With DFT (PBEsol), we obtain for KNaY$_4$Cu$_2$S$_8$ (Amm2) a calculated band gap of 0.85 eV.

With DFT (PBE), we obtain for the cadmium zinc telluride CdZnTe$_2$ (P3m1) a calculated widest gap near the Fermi level of 0.858 eV and a calculated gap between filled and empty levels of 0.858 eV.

Calculations on the (100) surface of D022 VAl3 (I4/mmm) (7.5 Å film) with DFT (r2SCAN) (remark: doubtful: it includes the strain energy of another functional's geometry) yield a surface energy of 2.04 J/m².

With HSE06@PBE, we obtain for GeHfO$_4$ (Cmmm) a calculated smallest direct gap of 3.262 eV.

With DFT (r2SCAN), we obtain for Sn on the Si site in palladium silicide PdSi (P2$_1$3) (sublattice concentration 1/16) a lattice constant a of 4.881 Å, a mean distance from the doped site to its 13 nearest neighbours of 2.905 Å and a change in volume per atom of 2.261 %.

With DFT (PBEsol), we obtain for the barium tin sulfide BaSnS$_2$ (P2$_1$/c) a volume of 28.2 Å³ per atom. In the lab, it shows a volume of 28.57 Å³/atom (diffraction).

Calculations on a (0001) slab of intermetallic Mn$_3$Sn (P6$_3$/mmc) (4.2-Å-thick slab) with vdW-DF-C09 yield a work function of 4.44 eV.

With DFT (LDA), we obtain for a neutral S antisite on the Pb site in galena (PbS) (32 atoms per supercell) a net spin moment of the cell of 2 μB and a largest spin moment on one atom of 0.780 μB.